Computed values

- tetragonal lead selenide (space group P4/nmm, no. 129): rVV10 cell volume per atom 30 Å³ per atom; vs measured: PbSe (Fm-3m): volume 28.45 Å³/atom (120 K, diffraction)
- tetragonal Ga1 Sc2 Zn1 (space group P4/mmm, no. 123): DFT (r2SCAN) cell volume per atom 18 Å³ per atom
- NaO3 (space group P21), +1% uniaxial strain along [001]: vdW-DF-C09 cell volume per atom 13 Å³ per atom; vs measured: unstrained NaO3 (Imm2): volume 13.33 Å³/atom (diffraction)
- InAl2P3 (space group P3m1), at 3 GPa: WC cell volume per atom 21 Å³ per atom